Computed values

With rev-vdW-DF2, we obtain for SrBi2O4 (C2/m, no. 12) a cell volume per atom of 18.2 Å³/atom.
Calculations on NbAu4 (R-3m) with HSE06 yield a cell volume per atom of 17.5 Å³/atom.
Calculations on Co4PtFe (Pmm2, no. 25) with EAM (force field) yield a cell volume per atom of 11.7 Å³/atom.
Calculations on Mg2CdZnTe4 (I-42m, no. 121) (under biaxial strain of -2% in the (001) plane) with HSE06 yield a cell volume per atom of 32.3 Å³/atom.
Calculations on RhCuF6 (C2/m, no. 12) (C2/m chemical order, 33% hetero-pairs) with rVV10 yield a cell volume per atom of 12.7 Å³/atom.
With GGA-PBEsol, we obtain for TiNb4Mo5 (P4/mmm, no. 123) a cell volume per atom of 16.1 Å³/atom.
With PET-MAD-S 1.6 (machine-learned potential), we obtain for Ti4GaSn (P-6m2, no. 187) (under biaxial strain of -0.5% in the (0001) plane) a cell volume per atom of 17.0 Å³/atom.
With rVV10, we obtain for C6H5ClN2O2 (Pc, no. 7) a cell volume per atom of 10.6 Å³/atom. In experiments on it, the volume is 11.31 Å³/atom (293 K, diffraction).
Calculations on BaAu2SiSe4 (I222) with r²SCAN yield a cell volume per atom of 27.8 Å³/atom.
Calculations on Mo2Hf2C3 (R3m, no. 160) with GGA-PBEsol yield a cell volume per atom of 12.4 Å³/atom.
With rev-vdW-DF2, we obtain for Hf2VS6 (R-3) a cell volume per atom of 20.3 Å³/atom.
With SOGGA11, we obtain for Au8Zn2Ga (C2/m, no. 12) a cell volume per atom of 16.9 Å³/atom.
With MACE-MPA-0 (machine-learned potential), we obtain for V5S4 (I4/m, no. 87) (under biaxial strain of -1.2% in the (100) plane) a cell volume per atom of 13.9 Å³/atom. Measurements on unstrained V5S4 (I4/m) find a volume of 14.47 Å³/atom (diffraction).
With GGA-PBEsol, we obtain for CsRbBr2Cl4 (R-3m, no. 166) a cell volume per atom of 30.9 Å³/atom.
With HSE06, we obtain for AsTe (Fm-3m) a cell volume per atom of 25.2 Å³/atom.
With MS0, we obtain for HfFe2In (P4/mmm, no. 123) (remark: doubtful) a cell volume per atom of 16.0 Å³/atom.